DFT results

* Fe3Al (Fm-3m): EAM (force field) (remark: without LO-TO splitting) top optical phonon 324 cm⁻¹
* hexagonal Sb2Te (No. 164), ε_biax = +3% in the (0001) plane: rVV10 (remark: without LO-TO splitting) top optical phonon 151 cm⁻¹ [measured: Sb2Te (P-3m1): highest zone-centre phonon 162 cm⁻¹ (film, Raman at room temperature)]
* thallium fluoride (TlF) (No. 129): vdW-DF3-opt2 (remark: without LO-TO splitting) top optical phonon 209 cm⁻¹
* Pb4SSe2Te (No. 160), pressurized to 6 GPa: LDA (remark: without LO-TO splitting) top optical phonon 223 cm⁻¹
* AlInAg2Se4 (No. 82): PBEsol (remark: without LO-TO splitting) top optical phonon 340 cm⁻¹
* L12 Pd3Pt (No. 221), ε_biax = -2% in the (001) plane: optB86b-vdW (remark: without LO-TO splitting) top optical phonon 228 cm⁻¹
* PtPb2S6 (No. 12): r²SCAN+rVV10 (remark: without LO-TO splitting) top optical phonon 336 cm⁻¹
* Ba2IrZnN (P4/mmm), +1% uniaxial strain along [110]: HSE06 (remark: without LO-TO splitting) top optical phonon 795 cm⁻¹
* GaIn3Sb4 (No. 6): PET-MAD-S 1.6+D3(BJ) (machine-learned potential) (remark: without LO-TO splitting) top optical phonon 203 cm⁻¹
* Ti3C2N (No. 164): r2SCAN (remark: without LO-TO splitting) top optical phonon 703 cm⁻¹
* BiAuCaSr (No. 216): PBEsol (remark: without LO-TO splitting) top optical phonon 148 cm⁻¹
* Ga3PtY3Si2 (No. 189): HSE06 (remark: without LO-TO splitting) top optical phonon 323 cm⁻¹
* PdCoMn4Mo6 (No. 139): PET-OMat-S (machine-learned potential) (remark: without LO-TO splitting) top optical phonon 317 cm⁻¹
* Ga4PSb3 (No. 8): PBEsol (remark: without LO-TO splitting) top optical phonon 317 cm⁻¹
* AuK5O2Se (No. 123), same cell size and shape as K5AuO2Te: PBEsol (remark: without LO-TO splitting) top optical phonon 586 cm⁻¹
* SrLu2S4 (Fd-3m): MACE-MPA-0 (machine-learned potential) (remark: without LO-TO splitting) top optical phonon 322 cm⁻¹
* TiSi2-type Al2Ru, ε_biax = +0.5% in the (100) plane: r2SCAN (remark: without LO-TO splitting) top optical phonon 472 cm⁻¹
* TiCsO6I (No. 149), ε_biax = -3% in the (0001) plane: r2SCAN (remark: without LO-TO splitting) top optical phonon 721 cm⁻¹
* InKCl2 (No. 166): PBEsol (remark: without LO-TO splitting) top optical phonon 210 cm⁻¹
* NiRh4 (No. 87), pressurized to 5 GPa: HSE03 (remark: without LO-TO splitting) top optical phonon 236 cm⁻¹
* L12 FePt3 (Pm-3m), +3% uniaxial strain along [110], other dimensions held: HSE06 (remark: not the ground state; without LO-TO splitting) top optical phonon 183 cm⁻¹
* Ga4TeSeS2 (No. 8), ε_biax = -1% in the (100) plane: r²SCAN+D3(BJ) (remark: without LO-TO splitting) top optical phonon 349 cm⁻¹
* lutetium niobate (LuNbO4) (No. 50): HSE06 (remark: without LO-TO splitting) top optical phonon 808 cm⁻¹
* TaMo6 (R-3m), -2% biaxial strain in the (0001) plane: PBEsol (remark: without LO-TO splitting) top optical phonon 245 cm⁻¹
* YRbO2 (No. 194): PET-OMat-S (machine-learned potential) (remark: without LO-TO splitting) top optical phonon 485 cm⁻¹
* TaNb (P21/m): HSE06 (remark: without LO-TO splitting) top optical phonon 192 cm⁻¹
* Al2Pt3Mo (No. 123): HSE06 (remark: without LO-TO splitting) top optical phonon 361 cm⁻¹
* Ag2RbFrTe2 (No. 164): PBEsol (remark: without LO-TO splitting) top optical phonon 140 cm⁻¹
* SnMoW6 (No. 200): PET-MAD-S 1.6 (machine-learned potential) (remark: without LO-TO splitting) top optical phonon 211 cm⁻¹
* Zn3Hg2MgS6 (No. 156): PET-MAD-S 1.6 (machine-learned potential) (remark: without LO-TO splitting) top optical phonon 388 cm⁻¹
* Pb3Lu6O2 (No. 139): LDA (remark: without LO-TO splitting) top optical phonon 394 cm⁻¹
* AlZn6Ta (No. 123): PBEsol (remark: without LO-TO splitting) top optical phonon 253 cm⁻¹